PBEsol gives AlZnTi₂ [#123] an enthalpy of formation of -0.3 eV per atom.
r2SCAN+rVV10 predicts that LuTe₃ [#11] has an enthalpy of formation of -0.9 eV per atom.
r2SCAN+rVV10 gives SrNH [#160] an enthalpy of formation of -0.8 eV per atom.
r2SCAN+rVV10 gives In₃Ta₃O₁₂B₂ [#189] an enthalpy of formation of -2.5 eV per atom.
r2SCAN gives ThMgTl [P-62m] an enthalpy of formation of -0.2 eV per atom.
r2SCAN predicts that ErVO4 [I41/a] has an enthalpy of formation of -3.3 eV per atom.
r2SCAN gives Tc₅Si₃ [#140] an enthalpy of formation of -0.4 eV per atom.
HSE06 gives SnSr₃SeS₃ [#8] an enthalpy of formation of -1.8 eV per atom.
r2SCAN+rVV10 predicts that double perovskite ErNaCs₂Cl₆ has an enthalpy of formation of -2.5 eV per atom. Experimentally, it has a formation enthalpy of -2405 kJ/mol, or -2.493 eV/atom (ideal cryolite (elpasolite), cubic, single crystal, 298 K, solution calorimetry with thermochemical cycle).
r2SCAN+rVV10 predicts that CuBaH₃ [#221] has an enthalpy of formation of -0.4 eV per atom.
HSE06 predicts that PN [Pnma] has an enthalpy of formation of -0.1 eV per atom.
r2SCAN+rVV10 predicts that MgK₂Rb₂P₂ [#166] has an enthalpy of formation of -0.4 eV per atom.
r2SCAN+rVV10 gives cubic CsGeBr₃ an enthalpy of formation of -1.2 eV per atom.
r2SCAN gives InCsO₂ [#33] an enthalpy of formation of -1.7 eV per atom.
r2SCAN+rVV10 predicts that LiSCN [#12] has an enthalpy of formation of -0.4 eV per atom.
r2SCAN gives ScTiTaO6 [P21/c] an enthalpy of formation of -3.4 eV per atom.
PBE gives RbAgCd4As2 [R-3m] an enthalpy of formation of -0.2 eV per atom.
r2SCAN predicts that GaCsH₄ [#137] has an enthalpy of formation of -0.3 eV per atom.
r2SCAN+rVV10 gives Ca₄SbBr₅ [#12] an enthalpy of formation of -2.0 eV per atom.
r2SCAN predicts that PdTl₂S₂ [#55] has an enthalpy of formation of -0.4 eV per atom.
r2SCAN gives Tc₂WZr [#225] an enthalpy of formation of -0.3 eV per atom.
r2SCAN gives Ru₂TiHf [#166] an enthalpy of formation of -0.8 eV per atom.
PBEsol predicts that La2Ni2I [Ama2] has an enthalpy of formation of -0.7 eV per atom.
HSE06+D3 gives LuTeCl [#59] an enthalpy of formation of -1.9 eV per atom.
r2SCAN gives SrAu3Ge [P4mm] an enthalpy of formation of -0.5 eV per atom.
r2SCAN predicts that ZnW₂Ti₃ [#164] has an enthalpy of formation of 0.0 eV per atom.
r2SCAN predicts that Pt₂MnMo [#123] has an enthalpy of formation of -0.5 eV per atom.
r2SCAN+rVV10 predicts that YZnSbTe [P3m1] has an enthalpy of formation of -0.9 eV per atom.
PBEsol predicts that CuGe₂P₂ [#82] has an enthalpy of formation of 0.0 eV per atom.
r2SCAN gives Al₄Y₅Ca₃ [#123] an enthalpy of formation of -0.3 eV per atom.
r2SCAN+rVV10 predicts that K2Na6Ni3Ga4 [P-3m1] has an enthalpy of formation of -0.1 eV per atom.
PBEsol predicts that Ti₄La₄SrO₁₅ [#165] has an enthalpy of formation of -3.4 eV per atom.